First-principles data

* Ge3InO (Cmcm, #63): r2SCAN meta-GGA mass per unit volume 6.176 g cm⁻³, mean nearest-neighbour distance 2.415 angstrom, length of lattice vector a 2.864 angstrom, lattice parameter b 11.94 angstrom, cell parameter along the c axis 10.97 angstrom, average distance from the Ge site to its 2 nearest neighbors 2.362 angstrom
* Pb2TeSe (P4/mmm, #123), in the unit cell of Ba2TeSe: EV93 computed VBM–CBM gap 0.00 eV; vs expt.: unstrained PbSe0.5Te0.5 (alloy, Fm-3m): band gap 0.3 eV (300 K, optical gap)
* CoCu4Al5 (C2/m, #12): DFT (PBEsol) elastic Debye temperature θD 509.9 K
* titanite-type CaGe2O5 (C2/c, #15), under 16 GPa: DFT (PBEsol) electron band mass 0.37 m0
* VPt3Se6Te2 (P3m1): r2SCAN+D3(BJ) length of lattice vector a 3.780 angstrom, cell parameter along the c axis 21.09 angstrom, mass per unit volume 8.685 g cm⁻³, mean nearest-neighbour distance 2.564 angstrom, shortest center-to-vertex distance in the Te coordination polyhedron 2.644 angstrom, maximum first-shell bond length around tellurium 2.651 angstrom
* CuSn6Sb2 (P-62m, #189): PET-OMat-S (machine-learned potential) ΔHf 0.07 eV per atom
* TiNb5Ge3 (R3, #146): DFT-LDA density of states within about 0.2 eV of the Fermi energy 0.549 states/eV per atom
* Ba2ScNbO6 (Amm2, #38), biaxially strained by -3% in the (010) plane: WC computed VBM–CBM gap 1.04 eV